cubic perovskite calcium zirconium trioxide, at 1.5 GPa
functional: r²SCAN
atomic volume: 13.8 A^3/atom
expt.: CaZrO3 (Pm-3m) at ambient pressure: volume 12.99 Å³/atom (diffraction)

Ti1 W5 (Cmmm, #65)
functional: PBE
cell length a: 3.176 Å
b lattice parameter: 13.48 Å
c lattice constant: 4.498 Å
mass per unit volume: 16.67 g/cm^3
mean nearest-neighbour distance: 2.723 Å

Hf1 O4 Sn1 (Cmmm, #65), -2.4% uniaxial strain along [001]
functional: PBEsol
atomic volume: 12.2 A^3/atom

Mo1 Re1 Te4 (P-6m2, #187), at 2 GPa
functional: rVV10
atomic volume: 25.6 A^3/atom

Ag1 O1 Se1 V1 (Pmm2, #25)
functional: HSEsol
calculated band-gap energy: 0.00 eV

BaAl2ZrO6 (P4/mmm)
functional: r²SCAN
cell length a: 3.744 Å
c lattice constant: 7.462 Å
mass per unit volume: 6.008 g/cm^3
mean nearest-neighbour distance: 1.998 Å

Mo2 Se8 Ta1 W1 (Cm, #8), +0.75% uniaxial strain along [001]
functional: PBE
remark: doubtful
electronic DOS in a window of about ±0.4 eV centered on the Fermi energy: 0.266 states/eV per atom

Cu2 Mg1 O4 (I41/a, #88)
functional: LDA
calculated smallest valence-to-conduction band gap at the same k-point: 0.719 eV

In1 N2 Sc1 (R-3m, #166), +3% uniaxial strain along [0001], other dimensions held
functional: PBE
mean nearest-neighbour distance: 2.315 Å
min. In–1NN distance: 2.361 Å
distance from In to its farthest first-shell neighbor: 2.367 Å

RbAu (rubidium auride) (Pm-3m, #221)
functional: r²SCAN
remark: without LO-TO splitting
top zone-centre optical mode: 72 cm^-1

Cd1 Hg2 Sr1 (Fm-3m, #225)
functional: WC
electronic DOS in a window of about ±0.2 eV centered on the Fermi energy: 0.489 states/eV per atom
Fermi velocity averaged over the Fermi surface: 8.613 10⁵ m/s

zinc-blende gallium bismide (F-43m, #216)
functional: PBE+SOC
atomic volume: 34.8 A^3/atom

Al2 In3 P4 Sb1 (P1, #1), on the lattice of In3Al2As4Sb
functional: PBEsol
calculated band-gap energy: 0.32 eV

Al2 Co1 Ni2 Ti1 (P3m1, #156)
functional: PBE
cell length a: 4.109 Å
c lattice constant: 5.101 Å
mass per unit volume: 6.193 g/cm^3
mean nearest-neighbour distance: 2.508 Å
min. Al–1NN distance: 2.510 Å
distance from Al to its farthest first-shell neighbor: 2.950 Å

Hf1 O8 Zr3 (P-4m2, #115), +0.8% biaxial strain in the (001) plane
functional: PET-OMAD-S (machine-learned potential)
strain energy Es: 2.385 meV/atom
average in-plane stress (tensile positive): 4.290 GPa

Al2 Ga1 (I4/mmm, #139), at 4 GPa
functional: PET-OMat-S (machine-learned potential)
remark: without LO-TO splitting
top zone-centre optical mode: 286 cm^-1